YCu6Al6 (Immm, orthorhombic); r²SCAN; lowest antisite pair formation energy 0.27 eV
YAg16Ga15Te8S24 (P1); r2SCANh; calculated band gap Eg 1.99 eV
Sr3B2S6 (C2/c, monoclinic); r2SCAN+rVV10; formation energy from the elements -1.63 eV/atom
Na2CN2 (C2/m, monoclinic); HSE; calculated minimum direct band gap 4.76 eV
TlHgAs3S6 (P21/c, monoclinic); HSE; calculated band gap Eg 2.26 eV
CaCoC2 (Amm2, orthorhombic); r²SCAN; magnetization M 0.00 Bohr magnetons per atom
ordered Mg0.2Zn0.8O (Cmc21, orthorhombic); r²SCAN; calculated minimum direct band gap 1.73 eV; vs observed: Mg0.2Zn0.8O (alloy, Fm-3m): smallest direct gap = 4.73 eV (film, abstract says band gap)
Mn12Ge4N3 (P4/m, tetragonal); r²SCAN; density 6.55 g/cc; energy relative to competing phases 7 meV per atom; atomisation energy per atom 3.95 eV/atom; total density of states (TDOS) at EF 0.52 per eV per atom